{"formula": "PdNiSiGe", "sg": "P21", "case": "(2+2) SL", "xc": "DFT-PBE", "volume [Å³/atom]": 14.5}
{"formula": "ScAg2Mg", "sg": "Fm-3m", "xc": "DFT-PBEsol", "volume [Å³/atom]": 18.4}
{"formula": "K2TaNbO6", "sg": "R3m", "xc": "BLYP", "volume [Å³/atom]": 13.6}
{"formula": "In2GaSb3", "sg": "P3m1", "xc": "DFT-PBE", "volume [Å³/atom]": 34.4}
{"formula": "HfTiCN", "sg": "P3m1", "xc": "vdW-DF-cx", "volume [Å³/atom]": 11.0}
{"formula": "InAlO3", "sg": "Cm", "xc": "SevenNet-0 (machine-learned potential)", "volume [Å³/atom]": 11.8}
{"formula": "K2CdPbPSb", "sg": "Pc", "case": "2 + 2 superlattice", "xc": "PET-OMAD-S (machine-learned potential)", "volume [Å³/atom]": 34.0}
{"formula": "InAlAs2", "sg": "R3m", "xc": "PET-OMAD-S+D3(BJ) (machine-learned potential)", "volume [Å³/atom]": 24.7}
{"formula": "wurtzite HgS", "sg": "P63mc", "xc": "DFT-PBEsol", "volume [Å³/atom]": 25.6, "measured": "HgS (F-43m): volume 25.05 Å³/atom (diffraction)"}
{"formula": "CsCl-type cesium bromide", "xc": "DFT-PBEsol", "volume [Å³/atom]": 38.0}
{"formula": "HgZnSeS", "sg": "P3m1", "case": "3 + 3 superlattice", "xc": "Stillinger-Weber (force field)", "volume [Å³/atom]": 23.7}
{"formula": "BaSrHfZrO6", "sg": "P4/mmm", "case": "2 + 2 superlattice", "xc": "DFT-PBEsol", "volume [Å³/atom]": 14.3}
{"formula": "GaAlP2", "sg": "R3m", "xc": "SevenNet-l3i5 (machine-learned potential)", "volume [Å³/atom]": 20.8}
{"formula": "MgLaScO4", "sg": "I4mm", "case": "(1+1) SL", "xc": "DFT-PBEsol", "volume [Å³/atom]": 12.1}
{"formula": "CuRuRhNiAl4", "sg": "Pm", "case": "(2+2) SL", "xc": "DFT (r2SCAN)", "volume [Å³/atom]": 12.8}
{"formula": "In3AlAs2P2", "sg": "Cm", "case": "(4+4) SL", "xc": "revPBE", "volume [Å³/atom]": 27.3}
{"formula": "MnFeCo2", "sg": "Immm", "xc": "PET-OMat-S (machine-learned potential)", "volume [Å³/atom]": 11.5}
{"formula": "Sc2TaNbO8", "sg": "P-1", "case": "2 + 2 superlattice", "xc": "MACE-MPA-0 (machine-learned potential)", "volume [Å³/atom]": 12.0}
{"formula": "PtPdTe2Se2", "sg": "P2/m", "case": "1 + 1 superlattice", "xc": "AM05", "volume [Å³/atom]": 22.7}
{"formula": "BaSrNbTiO6", "sg": "P4mm", "case": "(1+1) SL", "xc": "DFT-PBEsol", "volume [Å³/atom]": 12.8}
{"formula": "CdAg", "sg": "P-6m2", "case": "(1+1) SL", "xc": "DFT (LDA)", "volume [Å³/atom]": 17.4, "measured": "CdAg (Pm-3m): volume 18.46 Å³/atom (diffraction)"}
{"formula": "In2Al2SbAsP2", "sg": "Pmm2", "case": "(2+2) SL", "xc": "DFT (LDA)", "volume [Å³/atom]": 24.9}
{"formula": "wurtzite indium antimonide", "xc": "DFT-PBE", "volume [Å³/atom]": 36.5, "measured": "InSb (F-43m): volume 34.12 Å³/atom (diffraction)"}
{"formula": "In3Ga3P2As2Sb2", "sg": "Pmm2", "case": "(1+1) SL", "xc": "DFT-PBEsol", "volume [Å³/atom]": 26.3}